Formula  Symmetry  Method  Volume [Å³/atom]  experiment
strontium monohydride  P4/nmm, No. 129  vdW-DF3-opt2  25.9  -
CoTe2  Pnnm  DFT (PBEsol)  20.9  volume 21.60 Å³/atom (diffraction)
LuCuSe2  P3m1  hybrid DFT (HSE06)  22.8  -
LuBC  Cmcm  r2SCAN+rVV10  11.8  -
YCsTe2  R3m, No. 160  r2SCAN+rVV10  39.0  -
TiAg3CsS4  P-43m, No. 215  r2SCAN+rVV10  27.6  -
Ag2Mg4Li2Si3  Immm, No. 71  DFT (r2SCAN)  17.6  -
PbP2O6  P21/c  DFT (r2SCAN)  14.2  volume 13.91 Å³/atom (diffraction)
Re2Sc5C7  Cmmm, No. 65  r2SCAN+rVV10  12.1  -
In4Pa3  P4/mbm, No. 127  DFT (r2SCAN)  26.1  -
MoTaSe2S2  P-6m2, No. 187  DFT (r2SCAN)  21.0  -
RhLuH3  Pm-3m, No. 221  DFT (r2SCAN)  9.3  -